Computed values

* trigonal GaAl<sub>2</sub>N<sub>3</sub> (P3m1), (0001)-plane biaxial strain: -1%: DFT-PBEsol mean atomic volume 10.6 Å3/atom
* MoSiGe (P3212), +0.75% biaxial strain in the (0001) plane: DFT-PBEsol E(ε) − E(0) 1.812 meV/atom, mean biaxial stress (tension positive) 2.721 GPa
* monoclinic ordered La<sub>2</sub>Al<sub>2</sub>Se<sub>0.5</sub>S<sub>0.5</sub> (C2/m): DFT-HSE06 longitudinal wave velocity of the polycrystalline aggregate 5.196 km s⁻¹, aggregate shear-wave velocity V<sub>S</sub> 3.139 km s⁻¹, Debye temperature Θ<sub>D</sub> from the average sound velocity 348.5 K
* Mn2FePd (Pmm2), at 4 GPa: DFT-r2SCAN calculated energy gap 0.00 eV
* rhombohedral YInSe<sub>3</sub> (R3m): rev-vdW-DF2 ΔH<sub>f</sub> -1.23 eV atom⁻¹
* tetragonal BaPdZn<sub>2</sub>Si (I4mm), applied [110]–[001] shear of +3%: DFT-r2SCAN (remark: without LO-TO splitting) highest phonon wavenumber at q = 0 (without LO–TO splitting) 269 cm⁻¹
* Mg2Ge2PAs3 (C2): DFT-r2SCAN CBM effective mass 0.13 m_0
* ThNF (R-3m), +2.25% biaxial strain in the (0001) plane: TPSS calculated direct gap E<sub>g</sub>,dir 2.317 eV; vs measured: unstrained ThNF (R-3m): band gap = 3.0 eV (approximate experimental value)